According to the study of a defect (r²SCAN+rVV10, against HSE06's band edges), Co$_{i}$ in Ag$_{2}$HgGeTeSe$_{3}$ (Cm, no. 8) has a ΔH$_{f}$ of the defect at E$_{F}$ = E$_{VBM}$ + E$_{g}$/2 in its most favorable growth limit of 1.18 eV and a ΔE$_{f}$ of the interstitial (E$_{F}$ at mid-gap, μ of the pure element) of 0.71 eV.
According to r²SCAN, Cd15AuO8Te8 (P1) has a maximum local magnetic moment of 0.21 Bohr magnetons, a magnetization of 0.00 T and an energetic preference for ferromagnetism over the lowest-lying alternative ordering of -1 meV per magnetic atom.
According to r²SCAN+rVV10, Hg$_{4}$SeS$_{3}$ (P$\bar{4}$3m, no. 215) has a total magnetic moment per atom of 0.0 μ_B/atom.
According to HSE, Ag$_{2}$OsBr$_{6}$ (R$\bar{3}$, no. 148) has a calculated minimum direct band gap of 1.17 eV and a bandgap calculated with spin–orbit coupling (SOC) of 1.15 eV.
According to r²SCAN, the (11$\bar{2}$0) surface plane of Ti$_{2}$Ni$_{3}$Ge (P6$_{3}$/mmc, no. 194) has a workfunction of 4.4 eV.
According to r²SCAN+rVV10, hR24-tungsten triboride has a shear modulus of 256 GPa and a Young's modulus of 600 GPa.
According to r²SCAN, the (150) surface plane of Hf$_{3}$N$_{2}$ (Immm, no. 71) has an E$_{surf}$ of 2.1 J/m2.
According to r²SCAN+rVV10, LaNiGa (P2$_{1}$/c, no. 14) has a bulk modulus of 68 GPa.
At the GGA-PBEsol level, HfTaN (P4/nmm, no. 129) shows a total magnetic moment per atom of 0.0 μ_B/atom.
In the lab, TmIr (Pm-3m) shows a volume of 18.85 Å³/atom (diffraction). At the r²SCAN level, B2 TmIr shows a volume per atom of 19 Å³ per atom.
At the r²SCAN level, Zr$_{15}$AlSi$_{16}$ (C2, no. 5) shows an E$_{f}$ of -0.9 eV per atom.
At the r²SCAN+U level, NaGdTiO$_{4}$ (Pbcm, no. 57) shows an E$_{f}$ of -3.2 eV per atom.
At the r²SCAN level, the (010) surface plane of MgNiIn (Fddd, no. 70) (non-spin-polarized) shows a workfunction of 3.8 eV.
According to r²SCAN, the (100) surface plane of La$_{3}$Al$_{5}$O$_{12}$ garnet has an E$_{surf}$ of 1.4 J/m2.
At the r²SCAN+rVV10 level, SbS2 (C2/m) shows a Fröhlich α$_{e}$ of 2.32, a large electron polaron binding energy of 42.8 meV, a Fröhlich hole–LO-phonon coupling constant α of 1.59, a large hole polaron binding energy of 29.3 meV, an effective mass of the large hole polaron of 0.483 mₑ and an average energy of the polar LO modes of 19 meV.
At the r²SCAN level, Ir$_{32}$In$_{15}$AlB$_{32}$ (C2/m, no. 12) shows an E$_{f}$ of -0.2 eV per atom.